DFT results

1. VHfCN (space group I4̄m2, No. 119): PBEsol V/N 10.4 Å³/atom
2. Li₆SiWS₈ (space group P4̄2m, No. 111): RPBE V/N 29.2 Å³/atom
3. Cu₂PbO₂ (space group C2/c, No. 15): PBE V/N 15.7 Å³/atom; vs experimental value: volume 15.08 Å³/atom (diffraction)
4. FePdAs₂Se₂ (space group P2₁, No. 4), at 5 GPa: PBEsol V/N 16.2 Å³/atom
5. AlInGa₂O₆ (space group P3̄m1, No. 164), biaxially strained by +1% in the (0001) plane: PET-MAD-S 1.6 (machine-learned potential) V/N 10.8 Å³/atom
6. Sb₂Te₃ (space group R3̄m, No. 166): PET-MAD-S 1.6+D3(BJ) (machine-learned potential) V/N 32.9 Å³/atom; vs experimental value: volume 31.97 Å³/atom (302 K, diffraction)
7. NaMoO₃ (space group R3̄c, No. 167), biaxially strained by -0.5% in the (0001) plane: LDA V/N 11.1 Å³/atom
8. ordered NbAs₀.₂₅P₀.₇₅ (space group Pmm2, No. 25), biaxially strained by -1% in the (001) plane: r2SCAN V/N 16.2 Å³/atom
9. MoP (space group P6̄m2, No. 187): optB88-vdW V/N 14.8 Å³/atom; vs experimental value: volume 14.35 Å³/atom (diffraction)
10. GaBiO₄ (space group P3₁21, No. 152), biaxially strained by +3% in the (0001) plane: SevenNet-l3i5+D3(BJ) (machine-learned potential) V/N 15.8 Å³/atom
11. Pb₂CdTe₃ (space group P3̄m1, No. 164): RPBE V/N 34.7 Å³/atom
12. Fe₂PtCo (space group Pmmm, No. 47): SevenNet-l3i5 (machine-learned potential) V/N 12.4 Å³/atom